Within SCAN, rock-salt sodium fluoride is found to have a lattice constant a of 4.543 angstrom. Experiment gives NaF (Fm-3m) a = 4.628 Å (halite structure).
Within PBE+U, rhombohedral chromium tribromide is found to have a lattice constant a of 6.496 angstrom and a unit cell dimension c of 21.336 angstrom. Experiment gives it a = 6.302 Å (rhombohedral BiI3-type).
Within vdW-DF-cx, rock-salt CaSe (Fm-3m) is found to have a lattice constant a of 5.885 angstrom. Experiment gives it a = 5.91 Å (rocksalt).
Within HSE06+D3, W2YbLiO8 (P2/c) is found to have a lattice constant a of 4.924 angstrom, a unit-cell parameter b of 5.808 angstrom, a unit cell dimension c of 10.753 angstrom and an angle between the a and c axes of 114.58 degrees.
VCuRb2S4 (Fddd) was studied in PBE, where its lattice constant a equals 5.453 angstrom, its unit-cell parameter b equals 13.671 angstrom and its unit cell dimension c equals 24.019 angstrom. In the lab, it shows a = 5.448, b = 13.31, c = 23.431 Å (293 K, diffraction, on the paper's own axes).
Within OFR2, Pt2Er (Fd-3m) is found to have a lattice constant a of 7.561 angstrom. Experimentally, it has a = 7.575 Å (diffraction).
H3PO4 (phosphoric acid) (P2_1/c) was studied in r2SCAN0, where its lattice constant a equals 5.750 angstrom, its unit-cell parameter b equals 4.775 angstrom, its unit cell dimension c equals 11.683 angstrom and its angle between the a and c axes equals 95.89 degrees.
RbAuCl4 (rubidium tetrachloroaurate) (C2/c) was studied in revTPSS, where its lattice constant a equals 12.605 angstrom, its unit-cell parameter b equals 6.080 angstrom, its unit cell dimension c equals 10.259 angstrom and its angle between the a and c axes equals 101.45 degrees. In experiments on it, b = 5.902 Å (crystal structure determination, on the paper's own axes).
sillenite TiBi12O20 was studied in vdW-DF2, where its lattice constant a equals 10.564 angstrom. As measured, it has a = 10.176 Å (γ, bcc sillenite).
Within PBE+D3, FeB-type PtY is found to have a lattice constant a of 6.935 angstrom, a unit-cell parameter b of 4.499 angstrom and a unit cell dimension c of 5.520 angstrom.
tetragonal strontium carbide was studied in rev-vdW-DF2, where its lattice constant a equals 4.074 angstrom and its unit cell dimension c equals 6.779 angstrom. In the lab, it shows a = 4.11, c = 6.68 Å (tetragonal).
dolomite CaMg(CO3)2 (R-3) was studied in BLYP, where its lattice constant a equals 4.883 angstrom and its unit cell dimension c equals 16.381 angstrom. In the lab, CaMg(CO3)2 (R-3) shows a = 4.808, c = 16.01 Å (dolomite).
Within vdW-DF2, B2 AlSc (Pm-3m) is found to have a lattice constant a of 3.406 angstrom. Experiment gives AlSc (Pm-3m) a = 3.45 Å (CsCl type, 298 K).
Within revPBE+D3, Sn3MgCs2Se8 (P2_12_12_1) is found to have a lattice constant a of 7.886 angstrom, a unit-cell parameter b of 12.516 angstrom and a unit cell dimension c of 18.422 angstrom. Experimentally, it has a = 7.905, b = 12.766, c = 18.474 Å (293 K, diffraction, on the paper's own axes).
rhombohedral antimony (R-3m) was studied in r²SCAN, where its lattice constant a equals 4.352 angstrom and its unit cell dimension c equals 11.560 angstrom. Measurements on Sb (R-3m) find a = 4.307, c = 11.273 Å (rhombohedral, hexagonal axes).
Within HSE06+D3, sylvite (potassium chloride) is found to have a lattice constant a of 6.194 angstrom. In the lab, KCl (Fm-3m) shows a = 6.291 Å (rock salt).